When CaZn2P2 (P-3m1) is measured, the volume is 19.31 Å³/atom (diffraction). Calculations on CaZn2P2 (space group P-3m1) with r2SCAN+rVV10 yield a volume of 18.8 A^3/atom.
Calculations on In17Al6O33(BO3) (space group P1) with r2SCAN yield an E_form of -2.17 eV atom⁻¹.
Calculations on the (10-11) surface plane of In₂Yb (space group P6₃/mmc) with r2SCAN+rVV10 yield a workfunction of 4.08 eV.
Calculations on BaPtSi3 (space group I4mm) with r2SCAN yield a volume of 19.7 A^3/atom.
With r2SCAN, we obtain for LuAsSe (space group Pnma) a magnetic moment per atom of 0.00 Bohr magnetons per atom.
Experimentally, MgAl2S4 (Pnma) has a band gap of 4.14 eV (single crystal, 300 K, optical energy gap). With HSE06, we obtain for magnesium thioaluminate (space group Pnma) a calculated band-gap energy of 4.06 eV.
Calculations on Zn₅₆Mg₇CaO₆₄ (space group Cm) with r2SCAN yield a magnetic moment per atom of 0.00 Bohr magnetons per atom.
Calculations on WTe₄O₅F₂₀ (space group P-1) with r2SCAN+rVV10 yield a magnetic moment per atom of 0.00 Bohr magnetons per atom.
When VB2 (P6/mmm) is measured, the band gap is 0 eV (a metal, no gap). Calculations on AlB2-type vanadium diboride with r2SCAN yield a calculated band-gap energy of 0.00 eV.
Calculations on Sc₅Sb₄Te (space group I4/m) with r2SCAN+rVV10 yield a calculated density of 5.55 g/cc, an energy above the convex hull of competing phases of 2 meV atom⁻¹, an energy of cohesion of 4.67 eV atom⁻¹ and a N(E_F) of 0.26 per eV per atom.
Calculations on silicon monoselenide (space group Pnma) with r2SCAN+rVV10 yield a calculated density of 4.06 g/cc and an energy of cohesion of 3.73 eV atom⁻¹.
With r2SCAN, we obtain for MgZnS2 (space group I-42d) a high-frequency dielectric constant ε_∞ (r2SCAN) of 4.50.
Calculations on a dilute Sb solute in Fe5Ir4 (space group I4/mmm) with r2SCAN yield a Sb solution energy E_sol of 0.43 eV, a solution enthalpy ΔH_sol of Sb at the solid solubility limit of 0.95 eV and a relaxation volume of the Sb solute of 5.6 Å³.
With HSE06+D3, we obtain for HgAg₂SiTe₄ (space group I-42m) a volume of 29.9 A^3/atom.
When CoO2 (Cm) is measured, the volume is 10.12 Å³/atom (diffraction). With HSE06, we obtain for cobalt dioxide (space group I4/m) a volume of 10.3 A^3/atom.
With r2SCAN, we obtain for the (2 1 0) surface plane of pyrite-type platinum dibismuthide a γ_surf of 0.69 J m-2.
Calculations on Hf₂ScSb (space group Cmcm) with PBEsol yield a calculated density of 9.77 g/cc, an energy above the convex hull of competing phases of -29 meV atom⁻¹ and a N(E_F) of 0.84 per eV per atom.
Calculations on LuCuGa2 (space group Cmcm) with r2SCAN yield an E_form of -0.52 eV atom⁻¹.
Calculations on the F interstitial in titanium arsenide (space group P6₃/mmc) with r2SCAN yield a binding energy of an extra fluorine atom to the host lattice of 1.06 eV, a V(host + one F atom) − V(host) of 10.8 Å³ and a change in the cell's net magnetic moment due to a single fluorine interstitial of 0.00 Bohr magnetons.
With r2SCAN, we obtain for the (0 1 0) surface plane of Ti₂ZrPb₃O₉ (space group Pmm2) a γ_surf of 0.82 J m-2.
With HSE06, we obtain for Y2ScN3 (space group C2/c) a magnetic moment per atom of 0.00 Bohr magnetons per atom.
Calculations on the (1 1 0) surface plane of Co₄FeMn₃ (space group P4/mmm) (slab: large) with RPBE yield a RPBE-calculated carbon adsorption energy ΔE_C* of 1.13 eV, a RPBE-calculated oxygen adsorption energy ΔE_O* of -0.89 eV and a carbon adsorption energy minus oxygen adsorption energy calculated with the RPBE functional of 2.03 eV.
With r2SCAN+rVV10, we obtain for Ti(CO3)2 (space group P-3) an E_form of -2.01 eV atom⁻¹.
Calculations on the (011) surface of La3Pt4Zn4 (space group Immm) with r2SCAN yield a r2SCAN energy change on adsorption of H₂ without dissociation of -0.10 eV.